First-principles data

At the r2SCAN+rVV10 level, tetragonal AgCuHgSiS4 in I-4 shows a bulk modulus K of 76 GPa.
According to HSE06, trigonal Ba8Zr3Sb4O24 in P-3m1 has a calculated Eg (direct) of 4.11 eV, a density of 6.59 g/cc and an energy relative to the most stable decomposition products of 35 meV atom⁻¹.
At the Boltzmann equation in the hybrid HSE06 level, orthorhombic Pm2Se3 in Pnma shows a relative coherence contribution to the lattice thermal conductivity at 300 K (BTE, HSE06) of 9.38 %, a lattice thermal conductivity anisotropy ratio κ_max/κ_min at 300 K (BTE, HSE06) of 1.61, a smallest eigenvalue of the HSE06 κl tensor at 300 K of 1.78 W/(m·K), a HSE06 mean relative line width of the phonon modes at 300 K from the Peierls-Boltzmann equation of 1.29 % and a direction-averaged lattice thermal conductivity κ_lat at 300 K from the HSE06 phonon BTE of 2.15 W/(m·K).
At the r2SCAN with the gap of HSE06, with independent particles level, cubic In3GaO6 in Ia-3 shows an extinction coefficient κ of the film at a wavelength of 365 nm of 0.02 and an optical constant n of the film at a wavelength of 365 nm of 2.22.
At the r2SCAN level, tetragonal TmZnSn2 in P4/nmm shows a hyperbolic window width ΔE of 0.00 eV, a chroma C* of 3, a lightness L* of 80, an a* of -1, a CIE 1976 colour parameter b* of -3 and a smallest principal plasma frequency ħω_p of 4.24 eV.
At the r2SCAN level, tetragonal SrInBi2 in P4/mmm shows a red-green coordinate a* minus yellow-blue coordinate b* of -0.8.
According to r2SCAN, rhombohedral Pr5Co2B6 in R-3m has an enthalpy of formation of -0.40 eV/atom.
According to HSE06+D3, orthorhombic MgInBr3 in Pnma has a V/N of 27.3 A^3/atom. In the lab, MgInBr3 (Pnma) shows a volume of 28.69 Å³/atom (diffraction).
At the r2SCAN level, tetragonal NdBiO2Br2 in P4/nmm shows an enthalpy of formation of -2.20 eV/atom.
According to r2SCAN+rVV10, V-phase Sc2AlSi2 has an ωp,mid/ωp,max (principal values) of 0.97, a solar-weighted absorptance of a planar surface of 47 %, a luminous transmittance in daylight (10 nm film) of 18 %, a plasmonic figure of merit −ε′/ε″ at 633 nm of 0.00, a R(633 nm) of 50 % and a reflectance difference between polarizations at 633 nm of 5 points.
At the r2SCAN level, rhombohedral Sr6ScGa(BO3)6 in R-3 shows a density of 4.33 g/cc, an energy relative to the most stable decomposition products of -11 meV atom⁻¹ and a crystal binding energy relative to isolated atoms of 6.35 eV/atom.
At the perturbation theory (r2SCAN) level, tetragonal MgCdZn2Te4 in I-42m shows a high-frequency dielectric constant ε∞ used in the AMSET calculation of 6.9.
At the r2SCAN level, FeCoAl in P3m1 shows a maximum atomic magnetic moment μ_max of 2.81 μ_B, a μ_0M_s of 1.10 T, an unsigned degree of spin polarisation at EF of 38 % and a min(E_non-FM) − EFM of 11 meV per magnetic atom.
At the Boltzmann equation in r2SCAN+U level, ZnNi4O5 in C2/m shows an off-diagonal share of the phonon thermal conductivity at 300 K (Hubbard-corrected r2SCAN) of 3.2 % and an average frequency-normalised phonon broadening at 300 K at the r2SCAN+U level of 2.1 %.
At the r2SCAN+rVV10 level, monoclinic PtTe5 in P2/m shows an enthalpy of formation of -0.17 eV/atom.
According to HSE06, ZrOTe in P4/nmm has a calculated band gap Eg of 1.29 eV.